When Cu7 In3 [C2] is calculated with DFT-PBE, the calculated Eg is 0.0 eV.
We ran HSE06@PBE on CdZrO3 [R3c] (-0.5% biaxial strain in the (10-10) plane) and found that its calculated Eg is 4.2 eV.
We ran B3PW91 on Si3Ge2Sn [Imm2] (+2.4% biaxial strain in the (001) plane) and found that its calculated Eg is 1.0 eV.
When unstrained Ti3C2Si (P63/mmc) is measured, the band gap is 0 eV (a metal, no gap). We ran DFT-PBEsol on Ti3C2Si [P63/mmc] (-0.8% biaxial strain in the (0001) plane) and found that its calculated Eg is 0.0 eV.
We ran DFT-r2SCAN on Ag5 Hf1 Sn2 [Pmm2] ((100) in-plane biaxial strain of +2%, no out-of-plane cell relaxation) and found that its calculated Eg is 0.0 eV.
Measurements on N2 Sr1 Zn2 (P-3m1) find a band gap of 1.6 eV (powder). When N2 Sr1 Zn2 [P2/m] is calculated with LAK, the calculated Eg is 0.0 eV.
When MgSn5O6 [Pm] (at 2.5 GPa) is calculated with PBE+D3, the calculated Eg is 0.7 eV.
We ran GFN1-xTB (tight binding) on Al1 B3 N4 [Imm2] (at 3 GPa) and found that its calculated Eg is 0.4 eV.
We ran WC on Ba2 O6 Ru1 Sn1 [P4/mmm] and found that its calculated Eg is 0.0 eV.
We ran GW (G₀W₀@PBE) on Ag1 As1 Cl1 In1 [P3m1] and found that its calculated Eg is 0.9 eV.
We ran r2SCAN+rVV10 on N5 Nb1 Ti4 [Immm] and found that its calculated Eg is 0.0 eV.
We ran DFT-PBE on Na2NiO2 [Immm] and found that its calculated Eg is 0.6 eV.